{"formula": "BaCa2Zn2", "sg": "Cmmm", "xc": "r2SCAN meta-GGA", "closest Zn–Zn contact distance [Å]": 2.61, "shortest Ca–Zn bond length [Å]": 3.10, "shortest Ba–Zn bond length [Å]": 3.53}
{"formula": "SrFeIrO5", "sg": "P-1", "xc": "r2SCAN+U", "ΔE_f [eV per atom]": -1.8}
{"formula": "(H3O)SO3F", "sg": "Pnma", "xc": "HSE06 hybrid DFT", "computed band-gap energy [eV]": 7.8}
{"formula": "Li3NpBr8", "sg": "C2/m", "xc": "r2SCAN+rVV10", "energy above hull (E_hull) [meV per atom]": 95, "atomization energy per atom [eV per atom]": 3.27, "density [g/cm3]": 4.49}
{"formula": "MnFe4Ga", "sg": "P-1", "xc": "r2SCAN meta-GGA", "4p orbital population per Ga atom (occupied states)": 2.9, "Ga 4p-band center vs. E_F (occupied states) [eV]": -3.73}
{"formula": "SrAg2SiSe2S2", "sg": "C2", "xc": "r2SCAN meta-GGA", "effective electron mass in the c direction [m_e]": 0.18, "effective mass of electrons normal to the (100) plane [m_e]": 0.28, "electron effective mass along [010] [m_e]": 0.42}
{"formula": "Ta5VPt2", "sg": "P-4m2", "xc": "r2SCAN meta-GGA", "V local moment [μ_B]": 1.16}
{"formula": "zinc germanium nitride", "sg": "I-42d", "xc": "r2SCAN shifted to the HSE06 gap", "zero-frequency electronic refractive index": 2.25, "electronic part of the relative permittivity (ε_el)": 5.08, "refractive index at 589 nm": 2.33, "long-wavelength birefringence": 0.004, "birefringence (λ = 589 nm)": 0.008, "Abbe number (ν_d)": 20, "experiment": "ZnGeN2 (alloy, P63mc): refractive index = 2.35 (film, at 632.8 nm, rutile prism coupling)"}
{"formula": "LaRhP", "sg": "P213", "xc": "r2SCAN meta-GGA", "3p orbital population per P atom (occupied states)": 3.5, "P 3p-band center vs. E_F (occupied states) [eV]": -3.98}
{"formula": "Cu5IrCl12", "sg": "C2/m", "xc": "r2SCAN+U+rVV10", "(ρλ)_max (worst transport axis) [×10⁻¹⁶ Ω m²]": 925, "spin polarisation of the current [%]": -100}
{"formula": "Ca2GaAl2", "sg": "C2/m", "xc": "r2SCAN meta-GGA", "plasma frequency [eV]": 3.01, "Fermi-surface rms average of v_F [×10⁵ m/s]": 4.87, "figure of merit ρ_0λ [×10⁻¹⁶ Ω m²]": 27.8, "ħω_p,min [eV]": 2.00, "max. plasma freq. [eV]": 3.99, "product of resistivity and electron mean free path along the most favourable axis [×10⁻¹⁶ Ω m²]": 15.6}
{"formula": "RbGaI2", "sg": "R-3m", "xc": "r2SCAN+rVV10", "electron effective mass [m_e]": 0.49}
{"formula": "FrTa(PO4)2", "sg": "C2/m", "xc": "r2SCAN meta-GGA", "average net Bader charge per Fr atom [e]": 0.94, "average net Bader charge per Ta atom [e]": 3.17, "average net Bader charge per P atom [e]": 3.89, "average net Bader charge per O atom [e]": -1.49}
{"formula": "SrCr2O7", "sg": "P42/nmc", "xc": "HSE06 hybrid DFT", "computed band-gap energy [eV]": 3.9}
{"formula": "Rb2PdF4", "sg": "P4/mmm", "xc": "r2SCAN meta-GGA", "principal EFG component V_zz at the Rb site [×10²¹ V/m²]": 1.81, "electric field gradient asymmetry η at the rubidium nucleus": 0.28, "Rb quadrupolar coupling magnitude [MHz]": 5.85, "position of the highest-frequency peak in the rubidium NQR spectrum [MHz]": 2.96, "principal EFG component V_zz at the F site [×10²¹ V/m²]": 14.5, "electric field gradient asymmetry η at the fluorine nucleus": 0.04}
{"formula": "ZrTa3V8", "sg": "P3m1", "xc": "r2SCAN meta-GGA", "lightness in the CIE L*a*b* color space": 84, "CIE 1976 a* coordinate": -2, "b* coordinate in CIELAB colour space": 0.00, "CIELAB chroma C*": 2}